Simulation summary

In experiments on HgLa (Pm-3m), the volume is 28.25 Å³/atom (diffraction). At the GGA-PBE level, B2 HgLa shows a volume of 30.1 A^3/atom.
According to GGA-PBEsol, ordered Ta0.5Nb0.5P [#44] has a volume of 15.5 A^3/atom.
According to GGA-PBE, NiCoPt2Si4 [#6] has a volume of 13.7 A^3/atom.
According to SevenNet-0 (machine-learned potential), ordered W0.5Mo0.5N [#156] ((0001) biaxial strain, ε = +1%) has a volume of 10.5 A^3/atom.